DFT results

TaC (P63mc), on the lattice of TaN
functional: PBEsol
remark: doubtful
average band velocity magnitude at EF: 3.922 10⁵ m/s

tetragonal Ni₂AuZn (#139), -2.25% biaxial strain in the (001) plane
functional: PBEsol
average band velocity magnitude at EF: 3.081 10⁵ m/s
ΔE vs. the undeformed cell: 4.757 meV per atom
⟨σ∥⟩ (tension positive): -2.790 GPa

Cu3Au-type PtCu₃, -1.5% uniaxial strain along [110]
functional: r2SCAN-L
remark: doubtful
average band velocity magnitude at EF: 5.496 10⁵ m/s

tetragonal TiNi₂Pt (#123), -1.5% biaxial strain in the (001) plane
functional: rSCAN
average band velocity magnitude at EF: 2.949 10⁵ m/s

Y2ZnSi (P4/mmm)
functional: PBEsol
average band velocity magnitude at EF: 3.794 10⁵ m/s

hexagonal TaN (#186)
functional: LDA (VWN)
remark: doubtful
average band velocity magnitude at EF: 2.868 10⁵ m/s

BaAu2 (P6/mmm)
functional: LDA
remark: doubtful
average band velocity magnitude at EF: 6.864 10⁵ m/s

rhombohedral AgZnIn₂ (#166), +2.4% biaxial strain in the (0001) plane
functional: TM
remark: doubtful
average band velocity magnitude at EF: 9.453 10⁵ m/s

hexagonal HfPo (#194)
functional: r2SCAN
average band velocity magnitude at EF: 2.289 10⁵ m/s

cubic TaAl (#221)
functional: PBEsol
remark: doubtful
average band velocity magnitude at EF: 4.657 10⁵ m/s

cubic Pd₃Cd (#221)
functional: r2SCAN-L
remark: doubtful
average band velocity magnitude at EF: 3.167 10⁵ m/s

cubic ScAs (#221), on the lattice of ScSb
functional: mBEEF
remark: doubtful
average band velocity magnitude at EF: 3.198 10⁵ m/s

orthorhombic LuCo (#63)
functional: PBEsol
average band velocity magnitude at EF: 1.798 10⁵ m/s

L1₂-ordered Pt₃Ag, +0.75% uniaxial strain along [111]
functional: r2SCAN
average band velocity magnitude at EF: 4.319 10⁵ m/s
ΔE vs. the undeformed cell: 0.583 meV per atom
applied uniaxial stress (σ > 0 for tension): 1.588 GPa

L21 Co₂FeSi, +5.4% shear strain between [001] and [110]
functional: LDA
average band velocity magnitude at EF: 1.976 10⁵ m/s
spin polarization P close to the Fermi level: -69.97 %
maximum atom-resolved spin moment: 2.673 μ_B
experiment: unstrained Co2FeSi (L2_1 full Heusler, Fm-3m): ordered moment = 2.6 μB (for Fe, 300 K, XMCD at L2)

L12 Fe₃Pt (#221), +4.5% uniaxial strain along [110]
functional: r2SCAN
average band velocity magnitude at EF: 4.396 10⁵ m/s
spin polarization P close to the Fermi level: -60.30 %
maximum atom-resolved spin moment: 3.082 μ_B
applied uniaxial stress (σ > 0 for tension): -1.627 GPa
experiment: unstrained Fe3Pt (Pm-3m): ordered moment = 2.7 μB (for Fe)

cubic TiIr (#221), at 4 GPa
functional: r2SCAN+rVV10
remark: doubtful
average band velocity magnitude at EF: 2.971 10⁵ m/s

L12-ordered AgCu₃
functional: PBEsol
remark: doubtful
average band velocity magnitude at EF: 8.434 10⁵ m/s

cubic YAgCuSn (#216), on the lattice of YAgCuPb
functional: WC
remark: doubtful
average band velocity magnitude at EF: 8.407 10⁵ m/s

PbSe (Pm-3m), at 2 GPa
functional: PBEsol
average band velocity magnitude at EF: 5.447 10⁵ m/s

tetragonal CaIn₂Sb (#123), on the lattice of CaIn2Bi
functional: PBEsol
remark: doubtful
average band velocity magnitude at EF: 7.130 10⁵ m/s

YbPd2Pt (P4/mmm), +1.6% biaxial strain in the (001) plane
functional: r2SCAN+D3(BJ)-ATM
average band velocity magnitude at EF: 0.703 10⁵ m/s
ΔE vs. the undeformed cell: 4.603 meV per atom
⟨σ∥⟩ (tension positive): 2.739 GPa

rhombohedral CaZn₂Ga (#166)
functional: TM
remark: doubtful
average band velocity magnitude at EF: 6.932 10⁵ m/s

FeRh (Pmma)
functional: LDA
remark: not the ground state; doubtful
average band velocity magnitude at EF: 2.360 10⁵ m/s

cubic WCu₃ (#225), -3.6% biaxial strain in the (001) plane
functional: WC
average band velocity magnitude at EF: 3.349 10⁵ m/s